Computed values

As2Co2Y (P4/nmm) by r²SCAN => V/N 15.5 A^3/atom
Li2Ga2Te3Se (C2) by r2SCAN+rVV10 => V/N 27.7 A^3/atom
Ru2Sc4SnZn (R-3m) by r²SCAN => V/N 18.1 A^3/atom
As2CaK2O7 (P2_1/c) by r²SCAN => V/N 15.8 A^3/atom; vs lab value: volume 15.85 Å³/atom (diffraction)
Mg3CdBr8 (R-3m) by r2SCAN+rVV10 => V/N 27.2 A^3/atom
Ca3P (P2_1/m) by r2SCAN+rVV10 => V/N 32.8 A^3/atom
F9Li2MgRb3 (P-3m1) by r²SCAN => V/N 13.8 A^3/atom
PSY2 (R-3m) by r²SCAN => V/N 22.1 A^3/atom
Ba2PdPt3In4 (P-4m2) by r²SCAN => V/N 24.6 A^3/atom
BNb2P (P6_3/mmc) by r²SCAN => V/N 14.2 A^3/atom
SrNiAuGa2 (P4/nmm) by r²SCAN => V/N 19.6 A^3/atom
IrSe6V2 (P-1) by r2SCAN+rVV10 => V/N 20.9 A^3/atom